Calculated properties

crystal & space group & experimental value & theory & bulk modulus K [GPa] \\
\hline
WP₂ & P6̄m2 & WP2 (Cmc21): bulk modulus 234 GPa (equation-of-state fit to compression data) & DFT-PBE & 148 \\
Cs₄TeSe₅ & Cm & - & MACE-MPA-0 (machine-learned potential) & 12 \\
TlInP₂S₇ & C2 & - & SevenNet-0 (machine-learned potential) & 7 \\
NaLiNb₂O₆ & R3 & - & DFT-r2SCAN & 87 \\
Sn2Si3C4Ge & P1 & - & PET-OMat-S+D3(BJ) (machine-learned potential) & 145 \\
HfZrTiN₃ & Imm2 & - & SevenNet-l3i5 (machine-learned potential) & 251 \\
Sn₄Se₃S₅ & Cm & - & PET-OMat-S+D3(BJ) (machine-learned potential) & 35 \\
HfNbAlC & P3̄m1 & - & DFT-PBE & 152 \\